1. L12-ordered Fe<sub>3</sub>Pt: EAM (force field) (remark: without LO-TO splitting) highest-frequency Γ mode without LO–TO splitting 262 cm⁻¹
2. ZrPtSe<sub>4</sub> (P2/c, monoclinic): PET-MAD-S 1.6+D3(BJ) (machine-learned potential) (remark: without LO-TO splitting) highest-frequency Γ mode without LO–TO splitting 245 cm⁻¹
3. Sc<sub>2</sub>O<sub>3</sub> (P-3m1, trigonal): MACE-MPA-0 (machine-learned potential) (remark: without LO-TO splitting) highest-frequency Γ mode without LO–TO splitting 532 cm⁻¹ [observed: Sc2O3 (Ia-3): highest zone-centre phonon 669 cm⁻¹ (powder, Raman)]
4. MnVP2 (P-3m1): MACE-MPA-0 (machine-learned potential) (remark: without LO-TO splitting) highest-frequency Γ mode without LO–TO splitting 393 cm⁻¹
5. PbSi9 (C2): MACE-MPA-0 (machine-learned potential) (remark: without LO-TO splitting) highest-frequency Γ mode without LO–TO splitting 273 cm⁻¹
6. Al<sub>6</sub>P<sub>2</sub>As<sub>3</sub>Sb (Cm, monoclinic), +0.8% uniaxial strain along [001]: PBE (remark: without LO-TO splitting) highest-frequency Γ mode without LO–TO splitting 391 cm⁻¹
7. SnS<sub>2</sub>, 2D slab, +1% uniaxial strain along a shortest lattice vector: r²SCAN+D3(BJ) (remark: without LO-TO splitting) highest-frequency Γ mode without LO–TO splitting 360 cm⁻¹
8. LiLaIn<sub>6</sub> (P4/mmm, tetragonal), +3% uniaxial strain along [110]: PBEsol (remark: doubtful: the k-mesh, or the interpolation on it, may be too coarse; without LO-TO splitting) highest-frequency Γ mode without LO–TO splitting 226 cm⁻¹
9. RhPd<sub>2</sub>Ni (Pmm2, orthorhombic): PET-OMat-S (machine-learned potential) (remark: without LO-TO splitting) highest-frequency Γ mode without LO–TO splitting 222 cm⁻¹
10. YGaAl<sub>2</sub>N<sub>4</sub> (P3m1, trigonal): PBE (remark: without LO-TO splitting) highest-frequency Γ mode without LO–TO splitting 771 cm⁻¹
11. ScZnAlO<sub>4</sub> (R3m, rhombohedral), +2% biaxial strain in the (0001) plane: PBEsol (remark: without LO-TO splitting) highest-frequency Γ mode without LO–TO splitting 704 cm⁻¹
12. Li<sub>4</sub>NbZn<sub>3</sub>O<sub>8</sub> (R-3m, rhombohedral): SevenNet-l3i5 (machine-learned potential) (remark: without LO-TO splitting) highest-frequency Γ mode without LO–TO splitting 631 cm⁻¹
13. β-Pd3Mg (Pm-3m): MACE-MPA-0 (machine-learned potential) (remark: without LO-TO splitting) highest-frequency Γ mode without LO–TO splitting 229 cm⁻¹
14. SnHg<sub>2</sub>Se<sub>2</sub>Te (Immm, orthorhombic): MACE-MPA-0 (machine-learned potential) (remark: without LO-TO splitting) highest-frequency Γ mode without LO–TO splitting 116 cm⁻¹
15. LuTbFe4 (F-43m): PET-OMat-S (machine-learned potential) (remark: without LO-TO splitting) highest-frequency Γ mode without LO–TO splitting 248 cm⁻¹
16. MgSnN2 (R3m): LDA (remark: doubtful; without LO-TO splitting) highest-frequency Γ mode without LO–TO splitting 679 cm⁻¹
17. CdZnTe<sub>2</sub> (P-4m2, tetragonal), -1.2% biaxial strain in the (110) plane: PET-OMat-S (machine-learned potential) (remark: without LO-TO splitting) highest-frequency Γ mode without LO–TO splitting 164 cm⁻¹
18. CoF2 (P42/mnm), +1.6% biaxial strain in the (001) plane: SevenNet-l3i5 (machine-learned potential) (remark: without LO-TO splitting) highest-frequency Γ mode without LO–TO splitting 436 cm⁻¹
19. rock-salt HfC, -3% biaxial strain in the (001) plane: PET-OMat-S (machine-learned potential) (remark: without LO-TO splitting) highest-frequency Γ mode without LO–TO splitting 473 cm⁻¹
20. Ca<sub>2</sub>ZnO<sub>2</sub>Cl<sub>2</sub> (I4/mmm, tetragonal), at 5 GPa: PET-OMAD-S (machine-learned potential) (remark: without LO-TO splitting) highest-frequency Γ mode without LO–TO splitting 646 cm⁻¹
21. rock-salt LaSb (Fm-3m), -2% biaxial strain in the (001) plane: PET-OMat-S (machine-learned potential) (remark: without LO-TO splitting) highest-frequency Γ mode without LO–TO splitting 127 cm⁻¹
22. Ba<sub>2</sub>TiSnO<sub>6</sub> (Fm-3m, cubic): PBEsol (remark: without LO-TO splitting) highest-frequency Γ mode without LO–TO splitting 751 cm⁻¹
23. zinc-blende CuBr, +2% biaxial strain in the (001) plane: PET-OMAD-S (machine-learned potential) (remark: without LO-TO splitting) highest-frequency Γ mode without LO–TO splitting 143 cm⁻¹ [observed: unstrained CuBr (F-43m): highest zone-centre phonon 135 cm⁻¹ (77 K, inelastic neutron scattering)]
24. Sn<sub>5</sub>Ge<sub>5</sub>Si<sub>6</sub> (Cm, monoclinic): PET-OMat-S (machine-learned potential) (remark: without LO-TO splitting) highest-frequency Γ mode without LO–TO splitting 394 cm⁻¹
25. wurtzite AlAs, +3% biaxial strain in the (0001) plane: revPBE+D3(BJ) (remark: without LO-TO splitting) highest-frequency Γ mode without LO–TO splitting 363 cm⁻¹ [observed: unstrained AlAs (zinc blende, F-43m): highest zone-centre phonon 363 cm⁻¹ (Raman)]
26. ZrRuSi<sub>2</sub> (Pmc2<sub>1</sub>, orthorhombic): PET-MAD-S 1.6 (machine-learned potential) (remark: without LO-TO splitting) highest-frequency Γ mode without LO–TO splitting 402 cm⁻¹
27. tetragonal PbTiO<sub>3</sub>, +1% biaxial strain in the (001) plane: PBE (remark: without LO-TO splitting) highest-frequency Γ mode without LO–TO splitting 745 cm⁻¹ [observed: unstrained PbTiO3 (tetragonal, P4mm): highest zone-centre phonon 794 cm⁻¹ (single crystal, A1(LO3) mode, Raman)]
28. GaAl<sub>3</sub>O<sub>6</sub> (R3, rhombohedral), -0.75% biaxial strain in the (0001) plane: LDA (remark: without LO-TO splitting) highest-frequency Γ mode without LO–TO splitting 747 cm⁻¹
29. Na<sub>2</sub>O (Pn-3m, cubic), on the lattice of Ag2O: PET-OMat-S (machine-learned potential) (remark: without LO-TO splitting) highest-frequency Γ mode without LO–TO splitting 546 cm⁻¹
30. Ge<sub>2</sub>ZrHfO<sub>6</sub> (P4/mmm, tetragonal): SevenNet-l3i5 (machine-learned potential) (remark: without LO-TO splitting) highest-frequency Γ mode without LO–TO splitting 794 cm⁻¹
31. Cd<sub>2</sub>InVAs<sub>4</sub> (I-4, tetragonal): PET-OMAD-S (machine-learned potential) (remark: without LO-TO splitting) highest-frequency Γ mode without LO–TO splitting 326 cm⁻¹
32. CoFe (P-6m2, hexagonal), -1.5% biaxial strain in the (0001) plane: SevenNet-l3i5 (machine-learned potential) (remark: without LO-TO splitting) highest-frequency Γ mode without LO–TO splitting 303 cm⁻¹